DFT results

formula, space group, system, expt., functional, remark, result
NbRhSi, F-43m, -, -, HSE06, -, calculated band gap 1.11 eV
MgTe, F-43m, -, MgTe (P63mc): volume = 32.42 Å³/atom (diffraction), Hartree-Fock+SOC, -, atomic volume 35.6 Å³/atom
SnPt2S4Se2, P3m1, +1.5% uniaxial strain along [1-100], -, r²SCAN+D3(BJ), -, a 3.675 Å; c-axis lattice parameter 16.27 Å; density 7.000 g/cm³; mean nearest-neighbour (NN) spacing 2.483 Å; min. Se–1NN distance 2.481 Å; maximum distance from Se to its first-shell neighbors 2.674 Å
ScPd2In2, P-3m1, -, -, PBEsol, -, atomic volume 19.5 Å³/atom
SrRh2Sn2, I4/mmm, -, -, HSE06, -, density of states N(E) averaged over approximately EF ± 0.2 eV 0.288 states/eV per atom
B3P2N, P3m1, -, -, r2SCAN, -, directional harmonic mean hole mass ⟨1/mh*⟩⁻¹ 0.371 m0
Bi12SnO20, I23, -1.2% uniaxial strain along [111], -, r2SCAN, -, a 10.25 Å; density 9.100 g/cm³; mean nearest-neighbour (NN) spacing 2.077 Å; min. O–1NN distance 1.962 Å; maximum distance from O to its first-shell neighbors 2.240 Å; average Poisson strain 0.385 %
Ga5AlP4As2, P3m1, +1% uniaxial strain along [11-20], -, PET-OMat-S (machine-learned potential), -, minimum optical phonon frequency ω_min at the Γ point (imaginary modes negative) 39.93 cm-1
YInO3, Pnma, +1.6% biaxial strain in the (010) plane, -, r2SCAN, -, minimum optical phonon frequency ω_min at the Γ point (imaginary modes negative) -55.69 cm-1; ε∞ (isotropic average) 4.260; static refractive index n(0) averaged over directions 2.064
Li2SiF6, P-31m, -, -, PBEsol, -, K0 65 GPa
KRb3Cl4F4, Amm2, +3.6% shear strain between [001] and [100], -, HSE06, without LO-TO splitting, ω_max(Γ) 484 cm-1
TiNb2VN4, Pmm2, -, -, PET-OMAD-S (machine-learned potential), without LO-TO splitting, ω_max(Γ) 698 cm-1
ZrS3, P21/m, -2% uniaxial strain along [100], "unstrained ZrS3 (ZrSe3 type, P21/m): optical gap = 2.2 eV (optical absorption)", revM11, -, calculated band gap 7.03 eV
CuAlSe2, P42/m, -, "CuAlSe2 (I-42d): electronic permittivity = 6.3 (298 K, from refractive index squared); CuAlSe2 (chalcopyrite, I-42d): refractive index = 2.6", r²SCAN+D4, -, ε∞ (isotropic average) 5.071; static refractive index n(0) averaged over directions 2.252; birefringence Δn (ne − no) 0.151
NbIrCo2, P4/mmm, +1.6% biaxial strain in the (110) plane, -, PBEsol, -, "density of states N(E) averaged over approximately EF ± 0.2 eV 0.815 states/eV per atom; mean Fermi speed 3.219 10⁵ m/s; polarization-averaged intraband plasma energy 4.625 eV; bulk resistivity × MFP, directional mean 9.911 10⁻¹⁶ Ω m²; strain energy per atom 11.31 meV atom⁻¹; mean biaxial stress (tension positive) 8.735 GPa"
InGa2AlP4, P-42m, -0.5% biaxial strain in the (001) plane, -, r2SCAN, -, calculated band gap 1.86 eV
LiNbO3-type ZnSnO3, R3c, +1.5% uniaxial strain along [0001], unstrained ZnSnO3 (R3c): band gap = 3.4 eV, DD-r²SCANH, -, calculated band gap 4.04 eV
RbY2TlTe4, P-6m2, -, -, PBEsol, -, calculated lowest direct band-gap energy E_dir 1.806 eV
WAu3, Pmmm, on the lattice of WPt3, -, PET-OMAD-S (machine-learned potential), without LO-TO splitting, ω_max(Γ) 206 cm-1
MAX-phase Zr2GaC, -, -, -, HISS, -, density of states N(E) averaged over approximately EF ± 0.2 eV 0.232 states/eV per atom
AsS2, C2/m, on the lattice of SbS2, -, HSE06+D3(BJ), -, calculated lowest direct band-gap energy E_dir 2.004 eV
Cs2LiInF6, P-3m1, +1.5% shear strain between [11-20] and [0001], -, PBEsol, -, minimum optical phonon frequency ω_min at the Γ point (imaginary modes negative) 39.59 cm-1
GeCu2O4, Fddd, +1% biaxial strain in the (110) plane, "unstrained GeCu2O4 (I41/amd): ordered moment = 0.89 μB (for Cu, 2 K, neutron powder diffraction)", r2SCAN, -, largest single-site spin moment (m_max) 0.685 Bohr magnetons; strain energy per atom 1.112 meV atom⁻¹; mean biaxial stress (tension positive) 1.633 GPa
MnInSn, Pmmm, -, -, r2SCAN, -, atomic volume 22.8 Å³/atom